First-principles data

Within DFT (PBE), Cs2AgBiCl6 double perovskite (Fm-3m) (-3.6% biaxial strain in the (111) plane) is found to have an effective mass of electrons of 0.38 m_0.
Within PBE+D3(BJ), TaW2MoS8 (Pmm2) (+2.4% uniaxial strain along [100]) is found to have a DOS near E_F (about ±0.4 eV) of 0.218 states/eV per atom, an energy difference ΔE with respect to the unstrained lattice of 6.398 meV atom⁻¹ and a uniaxial stress (tension positive) of 4.850 GPa.
Experimentally, unstrained TiO2 (anatase, I41/amd) has a smallest direct gap of 3.5 eV. Within rSCAN, TiO2 (Fd-3m) (ε_biax = +0.75% in the (001) plane) is found to have a theoretical min. direct gap of 3.954 eV.
Within DFT (PBE), TiBiAl2O6 (R3) (lattice fixed to that of TiBiFe2O6) is found to have a ⟨d_NN⟩ of 1.967 Å and a mean distance between the Al site and its first-shell neighbors of 2.005 Å.
When GaAlO3 (alloy, R-3c) is measured, the band gap is 6.45 eV (film, XPS energy-loss onset). GaAlO3 (R3c) was studied in WC, where its theoretical min. direct gap equals 3.949 eV.
Experimentally, GaAs (F-43m) has a shear modulus of 46.6 GPa, a Young's modulus of 119 GPa (single crystal), a C11 of 118.8 GPa (zinc blende), a C12 of 53.8 GPa (zincblende, 300 K, recommended value), a C44 of 59.4 GPa (zinc blende) and a Poisson's ratio of 0.29 (sphalerite). GaAs was studied in optB88-vdW, where its arithmetic mean of the Voigt and Reuss shear moduli equals 37.56 GPa, its Hill-averaged Young's modulus equals 92.86 GPa, its c11 equals 93.65 GPa, its c12 equals 41.19 GPa, its c44 equals 47.77 GPa and its Poisson's ratio (Hill) equals 0.236.
Measurements on NaNbO3 (R3c) find a volume of 11.93 Å³/atom (84 K, diffraction). NaNbO3 (R3c) was studied in r2SCAN meta-GGA, where its cell volume per atom equals 12 A^3/atom.
Within DFT (PBEsol), ordered Ge0.5Si0.5O2 (Pmn21) (+2.4% (001) biaxial strain, out-of-plane dimension fixed) is found to have a ⟨d_NN⟩ of 1.840 Å, a minimum first-shell coordination distance d_min of Ge of 1.871 Å and a longest Ge–neighbour distance in the first coordination sphere of 1.981 Å.
Within HSE06@PBE, SrPbBr4 (P4/nmm) is found to have a theoretical min. direct gap of 3.855 eV.
Within DFT (PBEsol), SrBiSbO6 (P312) (at 20 GPa) is found to have a hole effective mass m_h* harmonically averaged over directions of 2.582 m_0.
Within DFT (PBEsol), AuAg9In2 (Cmmm) (+1.6% strain along the [100] axis, no transverse cell relaxation) is found to have a DOS near E_F (about ±0.4 eV) of 0.295 states/eV per atom and a uniaxial stress (tension positive) of 2.624 GPa.
Within DFT-LDA, Na2PtO2 (Immm) (+2.4% (001) biaxial strain, out-of-plane dimension fixed) is found to have an effective mass of electrons of 0.89 m_0.
ZnSe (+3% (111) biaxial strain, out-of-plane dimension fixed) was studied in PBE+D3(BJ), where its energy difference ΔE with respect to the unstrained lattice equals 16.96 meV atom⁻¹ and its avg. in-plane stress (+ = tension) equals 4.047 GPa.
NiSi2 (Fm-3m) was studied in DFT (PBEsol), where its c44 equals 75.65 GPa.
Within PBE+U, EuTlHfF7 (Cmcm) is found to have an E_f of -3.8 eV atom⁻¹.
BeZnO2 (I-42d) was studied in vdW-DF-cx (remark: doubtful: it includes the strain energy of another functional's geometry), where its E_f equals -2.3 eV atom⁻¹.
Within DFT-LDA, magnesite (MgCO3) (R-3c) (remark: doubtful) is found to have a lowest optical phonon frequency at Γ (imaginary shown as negative) of 222.8 cm-1.
Within PBE+D2, ScNbGa2 (P4/mmm) (remark: doubtful: it includes the strain energy of another functional's geometry) is found to have an E_f of -0.4 eV atom⁻¹.
Within MACE-MPA-0 (machine-learned potential), ordered NiAs0.5Sb0.5 (P-6m2) (-1.5% [11-20] uniaxial strain) is found to have an energy difference ΔE with respect to the unstrained lattice of 1.385 meV atom⁻¹ and a uniaxial stress (tension positive) of -1.825 GPa.
Experimentally, BaTiO3 (P4mm) has a highest zone-centre phonon of 519 cm⁻¹ (polycrystal, Raman). tetragonal BaTiO3 was studied in rigid-ion Morse (force field) (remark: doubtful; without LO-TO splitting), where its top zone-centre optical mode equals 644 cm-1.
Within DFT (PBEsol), YIn4N5 (R-3m) is found to have a cell volume per atom of 13 A^3/atom.
Within PBE+D3(BJ), WMoS4 (P-6m2) (+2% biaxial strain in the (0001) plane) is found to have a total (electronic + ionic) dielectric constant of 13.
Gd2Co3Ge5 (Ibam) was studied in PBE+U, where its E_f equals -0.6 eV atom⁻¹.
Within r2SCAN meta-GGA, LaTaTe (P4/nmm) (P = 8 GPa) is found to have a cell volume per atom of 27 A^3/atom.